DFT results

PdIn (space group Pm-3m) / PET-OMAD-S (machine-learned potential) / formation energy per atom: -0.53 eV per atom; vs experiment: formation enthalpy = -122.8 kJ/mol (powder, 320 K, liquid-tin solution calorimetry)
Ni1 Rb2 Te2 (space group No. 71), +2% axial strain in the [010] direction / MACE-MPA-0 (machine-learned potential) (remark: without LO-TO splitting) / top zone-centre optical mode: 222 1/cm
Ag2 In1 Sn1 (space group No. 123) / PET-MAD-S 1.6 (machine-learned potential) / mean atomic volume: 20.9 Å³/atom
manganese(II) telluride (space group No. 225), at 3 gigapascals / LDA / magnetic moment per atom: 1.93 μB/atom